DFT results

| formula | space group | case | experiment | theory | theoretical band gap [eV] |
|---|---|---|---|---|---|
| BaPd₂As₂ | I4/mmm | initial space group C2/m | BaPd2As2 (P4/mmm): band gap = 0 eV (a metal, no gap) | GGA-PBEsol | 0.00 |